Simulation summary

Within optB86b-vdW, Ti5Pt5Ge3Si2 in R3m is found to have a calculated largest gap near E_F of 0.898 eV and a calculated gap between the highest occupied and lowest unoccupied levels of 0.898 eV.
Pb substituting for Ba in BaSO4 in Pnma (1 in 8) was studied in DFT-HSE06, where its calculated largest gap near E_F equals 6.650 eV and its calculated gap between the highest occupied and lowest unoccupied levels equals 6.650 eV.
Within DFT-r2SCAN, a neutral vacant N site (Va_N) (next to 1 Ge) in Y6ZnGeN8 in P-42m (32-site supercell) is found to have a calculated largest gap near E_F of 0.419 eV and a calculated gap between the highest occupied and lowest unoccupied levels of 0.306 eV.
Within DFT-HSE06, Ti3SiO8 in Cm is found to have a calculated largest gap near E_F of 4.334 eV and a calculated gap between the highest occupied and lowest unoccupied levels of 4.334 eV.
The neutral Zn self-interstitial (Zn_i) in MgHgZnS3 in P3m1 (48-site supercell) was studied in MS-PBEl, where its calculated largest gap near E_F equals 0.992 eV and its calculated gap between the highest occupied and lowest unoccupied levels equals 0.992 eV.
Within MS1, a neutral vacant B site (Va_B) (site 2 of 2) in Ga2BP3 in P3m1 (48-site supercell) (remark: doubtful: the moment doesn't fit the electron count, so bands are partly filled on this k-mesh) is found to have a calculated largest gap near E_F of 0.519 eV and a calculated gap between the highest occupied and lowest unoccupied levels of 0.000 eV.
Within r2SCANh, a Hf dopant on a Ti site (Hf_Ti) in ZrTiSi2O8 in Cm (substitution level 1/4) is found to have a calculated largest gap near E_F of 4.422 eV and a calculated gap between the highest occupied and lowest unoccupied levels of 4.422 eV.
Within WC, a S dopant on a Se site (S_Se) (site 1 of 4) in Zn3In2Se6 in R3 (substitution level 1/18) is found to have a calculated largest gap near E_F of 0.813 eV and a calculated gap between the highest occupied and lowest unoccupied levels of 0.813 eV.
A Se dopant on an O site (Se_O) (site 2 of 8) in SiO2 in C2/m (substitution level 1/24) was studied in DD-RSH-CAM, where its calculated largest gap near E_F equals 8.464 eV and its calculated gap between the highest occupied and lowest unoccupied levels equals 8.464 eV. In experiments on undoped SiO2 (quartz, P3121), the band gap is 9.0 eV (approximate).
A neutral vacant Sr site (Va_Sr) (site 2 of 2) in Sr4N2BrI in R-3m (32-site supercell) was studied in r2SCAN+D4, where its calculated largest gap near E_F equals 1.640 eV and its calculated gap between the highest occupied and lowest unoccupied levels equals 0.063 eV.
A neutral Ge vacancy (site 1 of 2) in 4H-GeC in P63mc (32-atom cell) was studied in DFT-PBEsol, where its calculated largest gap near E_F equals 1.077 eV and its calculated gap between the highest occupied and lowest unoccupied levels equals 0.000 eV.
Within PBEsol0, a C dopant on a Zn site (C_Zn) (site 2 of 2) in Zn3V2O8 in Cmce (substitution level 1/6) (remark: doubtful) is found to have a calculated largest gap near E_F of 2.902 eV. In experiments on undoped Zn3V2O8 (Cmce), the band gap is 2.96 eV (powder, UV-vis absorption edge with integrating sphere).
Sb substituting for S (site 2 of 5) in CdZn7S5Se3 in P3m1 (1 in 15) was studied in RS-DDH (remark: doubtful: the k-mesh, or the interpolation on it, may be too coarse), where its calculated largest gap near E_F equals 1.735 eV, its total magnetic moment per cell equals 0.000 μ_B and its largest atomic spin magnetic moment equals 0.000 μ_B.
Within GW (G0W0@r2SCAN), Ga3AlAs2Sb2 in Pm is found to have a calculated largest gap near E_F of 0.497 eV and a calculated gap between the highest occupied and lowest unoccupied levels of 0.497 eV.
Te substituting for Br in a sheet of LuOBr (12.5% Te) was studied in DFT-r2SCAN (remark: doubtful: the moment doesn't fit the electron count, so bands are partly filled on this k-mesh), where its calculated largest gap near E_F equals 2.260 eV and its calculated gap between the highest occupied and lowest unoccupied levels equals 0.000 eV.
Within HSE12, high-pressure δ-V2O5 is found to have a calculated largest gap near E_F of 3.267 eV and a calculated gap between the highest occupied and lowest unoccupied levels of 3.267 eV. When V2O5 (Pmmn) is measured, the band gap is 2.4 eV.
Within PBEsol0, a neutral Kr interstitial in K2ZnO2 in Ibam (30-atom cell) is found to have a calculated largest gap near E_F of 4.423 eV and a calculated gap between the highest occupied and lowest unoccupied levels of 4.423 eV.
Ge substituting for Zn (site 2 of 3) in Zn3Mo2O9 in P21/m (1 in 6) was studied in LDA+U, where its calculated largest gap near E_F equals 2.621 eV and its calculated gap between the highest occupied and lowest unoccupied levels equals 2.621 eV.
A Mn dopant on a Ge site (Mn_Ge) in Zr3GeO8 in I-42m (substitution level 1/4) was studied in DFT-HSE06, where its calculated largest gap near E_F equals 2.916 eV, its calculated gap between the highest occupied and lowest unoccupied levels equals 2.916 eV, its total magnetic moment per cell equals 3 μ_B and its largest atomic spin magnetic moment equals 2.902 μ_B.
Within r2SCAN+D3(BJ)-ATM, Nb substituting for Ti (site 1 of 3) in Ti5Pt5Ge2Si3 in Imm2 (1 in 10) is found to have a calculated largest gap near E_F of 1.075 eV and a calculated gap between the highest occupied and lowest unoccupied levels of 0.000 eV.
A S dopant on a Cl site (S_Cl) in Na2CoF2Cl2 in C2/m (substitution level 1/8) was studied in DFT-PBEsol, where its calculated largest gap near E_F equals 0.500 eV and its calculated gap between the highest occupied and lowest unoccupied levels equals 0.000 eV.
Within HISS, Sr2NiPoO6 in C2/m is found to have a calculated largest gap near E_F of 0.408 eV and a calculated gap between the highest occupied and lowest unoccupied levels of 0.408 eV.
A Co dopant on a Li site (Co_Li) in NaLiZnO2 in C2/m (substitution level 1/6) was studied in revM06 (remark: doubtful), where its calculated largest gap near E_F equals 2.041 eV.
Within DFT-HSE06, a Eu dopant on a La site (Eu_La) in MgLa2TiO6 in P2_1/c (substitution level 1/8) (remark: doubtful) is found to have a calculated largest gap near E_F of 2.912 eV.
Within DFT-HSE06, a neutral S vacancy (site 3 of 3) in Cd6S5Se in R3 (24-atom cell) is found to have a calculated largest gap near E_F of 1.913 eV and a calculated gap between the highest occupied and lowest unoccupied levels of 1.913 eV.
Within DFT (LDA), a Li dopant on a Se site (Li_Se) (site 1 of 2) in 3R-InSe (substitution level 1/14) is found to have a calculated largest gap near E_F of 0.620 eV and a calculated gap between the highest occupied and lowest unoccupied levels of 0.000 eV. In the lab, undoped InSe (γ, R3m) shows a band gap of 1.25 eV (single crystal, 298 K, PL peak energy, exfoliated multilayer flake about 20 nm thick, photoluminescence).
Within r2SCAN+D3(BJ)-ATM, In5AlAs6 in P31m is found to have a calculated largest gap near E_F of 0.562 eV and a calculated gap between the highest occupied and lowest unoccupied levels of 0.562 eV.
Within M06-SX, Ga8Te3Se4S in P1 is found to have a calculated largest gap near E_F of 1.199 eV and a calculated gap between the highest occupied and lowest unoccupied levels of 1.199 eV.
Hf2Ni2AlSb in Fdd2 was studied in DFT-HSE06, where its calculated largest gap near E_F equals 0.661 eV and its calculated gap between the highest occupied and lowest unoccupied levels equals 0.661 eV.
Within DFT-HSE06, a Mn dopant on a Cu site (Mn_Cu) in CuCdAlTe3 in Cm (substitution level 1/6) (remark: doubtful: the moment doesn't fit the electron count, so bands are partly filled on this k-mesh) is found to have a calculated largest gap near E_F of 1.373 eV, a calculated gap between the highest occupied and lowest unoccupied levels of 0.000 eV, a total magnetic moment per cell of 4.749 μ_B and a largest atomic spin magnetic moment of 4.581 μ_B.
The neutral O self-interstitial (O_i) in tetragonal SrTiO3 (40-site supercell) was studied in DFT-HSE06, where its calculated largest gap near E_F equals 3.404 eV and its calculated gap between the highest occupied and lowest unoccupied levels equals 3.404 eV. In experiments on SrTiO3 (perovskite, I4/mcm), the band gap is 3.25 eV (single crystal, 8 K, time-gated photoluminescence).
Within DFT-r2SCAN, Y3MoO6 in R-3 is found to have a calculated largest gap near E_F of 2.569 eV and a calculated gap between the highest occupied and lowest unoccupied levels of 1.890 eV.